First-principles data

| Crystal | Symmetry | Case | experiment | Theory | Remark | Maximum zone-center phonon frequency (no LO-TO splitting) [cm-1] |
|---|---|---|---|---|---|---|
| WC-type niobium nitride | - | +2.4% shear strain between [11-20] and [0001] | - | MACE-MPA-0 (machine-learned potential) | without LO-TO splitting | 555 |
| ScInS<sub>2</sub> | P6<sub>3</sub>/mmc, hexagonal | -1.5% biaxial strain in the (0001) plane | - | N12 | without LO-TO splitting | 375 |
| ordered Ba<sub>0.5</sub>Sr<sub>0.5</sub>LaPt<sub>4</sub> | Immm, orthorhombic | - | - | PET-MAD-S 1.6 (machine-learned potential) | without LO-TO splitting | 178 |
| HfTiZnIn | P4mm, tetragonal | -1.2% biaxial strain in the (001) plane | - | GGA-PBEsol | without LO-TO splitting | 234 |
| ZrAl<sub>2</sub>Si | I4/mmm, tetragonal | - | - | HISS+SOC | without LO-TO splitting | 349 |
| AgRuAu<sub>2</sub> | I-4m2, tetragonal | - | - | r²SCAN | without LO-TO splitting | 180 |
| AgCu<sub>2</sub>AsTe<sub>4</sub> | I-42m, tetragonal | - | - | r²SCAN | without LO-TO splitting | 195 |
| ordered Mg<sub>0.5</sub>Zn<sub>0.5</sub>BeS<sub>2</sub> | P-42m, tetragonal | - | - | HSE | without LO-TO splitting | 566 |
| ScAl<sub>3</sub>C<sub>3</sub> | P6<sub>3</sub>/mmc, hexagonal | - | - | r²SCAN | without LO-TO splitting | 836 |
| Zn<sub>2</sub>In | Cmcm, orthorhombic | - | - | HSE12 | without LO-TO splitting | 146 |
| AgCuIn | I4mm, tetragonal | - | - | PET-OMAD-S (machine-learned potential) | without LO-TO splitting | 167 |
| chalcopyrite AgGaS2 | I-42d | -1.2% uniaxial strain along [110] | unstrained AgGaS2 (I-42d): highest zone-centre phonon = 368 cm⁻¹ (a transverse E mode) | r²SCAN | without LO-TO splitting | 360 |